Simulation summary

Crystal	Space group	experiment	Functional	Remark	Energy of formation [eV/atom]
NiAu4Ag	P4/mmm	-	MACE-MPA-0 (machine-learned potential)	-	0.01
GaAgSeS	Pc, no. 7	-	DFT-HSE06	-	-0.61
LaY5SbAs5	P1	-	PET-OMAD-S (machine-learned potential)	-	-1.47
Mo2Sc2BC2	P1, no. 1	-	PET-OMAD-S (machine-learned potential)	-	-0.41
Pt3NbS8	P-3m1, no. 164	-	r2SCAN+D3(BJ)	-	-0.60
Al3AuIr2Zr3	P-62m, no. 189	-	r2SCAN+SOC	doubtful: it includes the strain energy of another functional's geometry	-0.91
ordered PtS0.75Se1.25	Cm, no. 8	-	optB88-vdW	doubtful: it includes the strain energy of another functional's geometry	-0.39
SrCa3Ge2	Pmc21	-	DFT (LDA)	doubtful: it includes the strain energy of another functional's geometry	-0.66
CoAgAl2	P-3m1	-	DFT-r2SCAN	-	-0.15
Magnéli phase Ti5O9	-	formation enthalpy = -4319.5 kJ/mol (298 K)	DFT (LDA)	doubtful: it includes the strain energy of another functional's geometry	-3.57
Mg3Y3Ir2Au	P-62m	-	DFT-PBEsol	-	-0.65
platinum ditelluride (PtTe2)	Pnma, no. 62	PtTe2 (P-3m1): formation enthalpy = -81 kJ/mol (powder, 298.15 K, calorimetry)	PET-OMAD-S (machine-learned potential)	-	-0.33
Co2Fe3Mn9Ge2	Pm, no. 6	-	DFT-r2SCAN	doubtful	-0.06
Zn4SSePo2	I-42m, no. 121	-	DFT (LDA)	-	-0.26
RhHf3S6	R-3, no. 148	-	r2SCAN+SOC	doubtful: it includes the strain energy of another functional's geometry	-1.56
SnSrK2Br6	R3, no. 146	-	DFT-r2SCAN	-	-1.86